First-principles data

HISS predicts that LuPdAl in #62 (+1.5% uniaxial strain along [001]) has a volume of 19.1 Å³/atom. PET-OMat-S (machine-learned potential) predicts that SrVSbO6 in #1 has a volume of 14.5 Å³/atom. r²SCAN gives MgCu2TiTe4 in #42 a volume of 28.7 Å³/atom. HISS gives Mn2P in #194 a volume of 10.8 Å³/atom. In the lab, Mn2P (P-62m) shows a volume of 12.26 Å³/atom (diffraction). PET-MAD-S 1.6 (machine-learned potential) gives WCr10 in C2/m a volume of 12.0 Å³/atom. r²SCAN predicts that YLuFe2CGe2 in #8 has a volume of 15.6 Å³/atom. GGA-PBEsol predicts that CaInF6 in #225 has a volume of 19.9 Å³/atom. rVV10 predicts that VSn2S4Se2 in Cm (spins alternating (001) planes) has a volume of 23.6 Å³/atom. PET-OMat-S (machine-learned potential) predicts that In2SbSe in #166 has a volume of 27.4 Å³/atom. r2SCAN+rVV10 predicts that SnPb7Se4Te4 in #6 (-1.6% biaxial strain in the (010) plane) has a volume of 30.7 Å³/atom. r²SCAN predicts that MoRu3NiSi7 in #25 has a volume of 14.8 Å³/atom. PET-OMat-S (machine-learned potential) gives PbGe3Te4 in #8 a volume of 30.4 Å³/atom.